- KCrO2 [I-42d]: r²SCAN ρ 3.40 g/cm^3, E_compound − E_competing phases 220 meV per atom, E_coh 4.43 eV per atom
- cesium niobium telluride (Cs3NbTe4) [No. 114]: HSE06 calculated band-gap energy 2.08 eV
- thallium iron chromium oxide (TlFeCr2O8) [No. 12]: r2SCAN+U largest atom-resolved magnetic moment 3.98 Bohr magnetons, magnetization 0.00 T, ferromagnetic stabilization energy relative to the lowest competing magnetic order -6 meV per magnetic atom
- K3LuBr6 [P-31c]: r2SCAN+rVV10 ρ 3.40 g/cm^3, E_compound − E_competing phases 31 meV per atom, E_coh 3.64 eV per atom
- cesium scandium fluoride (CsScF4) [No. 127]: r2SCAN+rVV10 V/N 17.4 Å³ per atom
- vanadium oxide (VO2) [No. 74], spin polarisation off: r²SCAN V/N 10.1 Å³ per atom; vs measured: VO2 (P21/c): volume 9.84 Å³/atom (diffraction)
- cesium zinc antimonide (CsZnSb2) [No. 129]: r2SCAN+rVV10 enthalpy of formation -0.34 eV per atom
- LuCo4As2 [P42/mnm]: r²SCAN V/N 13.8 Å³ per atom
- Y-Cu compound YCu2 [No. 191]: r²SCAN shear modulus 20 GPa, modulus of elasticity 55 GPa
- CsLaSiS4 [P212121]: HSEsol calculated band-gap energy 3.82 eV
- calcium rhodium fluoride (CaRhF7) [No. 74]: r²SCAN calculated Eg^dir 0.54 eV
- NaMnBr3 [R-3]: r2SCAN+U calculated Eg^dir 4.16 eV